According to r2SCAN+D3(BJ), the Sb$_{Sn}$ defect in trigonal VSnS$_2$Se$_2$ (P-3m1) (1/4 substitution) has a density of states within about 0.4 eV of the Fermi level of 0.399 states/eV per atom, a spin polarisation near the Fermi level of 66.50 %, a net spin moment of the cell of 4.432 μB and a largest spin moment on one atom of 1.425 μB.

According to DFT-LDA, NaCl-type CeO(001) (thickness t = 9.8 Å) (remark: doubtful: it includes the strain energy of another functional's geometry) has a surface energy of 1.44 J/m2.

At the r2SCAN meta-GGA level, Sn substituting for As in In3AsS3 (P1) (1 in 4) (remark: doubtful: the moment doesn't fit the electron count, so bands are partly filled on this k-mesh) shows a net spin moment of the cell of 0.667 μB and a largest spin moment on one atom of 0.112 μB.

According to DFT (PBEsol), monoclinic Sr$_2$Bi$_2$O$_2$Se$_3$ (C2/m) has a volume of 23.9 Å³/atom. In experiments on Sr2Bi2O2Se3 (P21/c), the volume is 24.33 Å³/atom (295 K, diffraction).

At the r2SCAN meta-GGA level, tetragonal Ti$_3$Mo$_2$Co (P4/mmm) shows a volume of 14.9 Å³/atom.

At the HSE06 hybrid DFT level, trigonal CaAlSiH(11-20) (P3m1) (thickness t = 10.3 Å) shows a calculated smallest direct gap of 1.396 eV.

At the r2SCAN+rVV10 level, ziesite (Cu$_2$V$_2$O$_7$) (remark: not the ground state) shows a volume of 13.1 Å³/atom. In the lab, Cu2V2O7 (C2/c) shows a volume of 13.30 Å³/atom (diffraction).

At the optB88-vdW level, the (001) surface of Ti2As (I4/mmm) (14.1 Å film) shows a work function of 3.07 eV.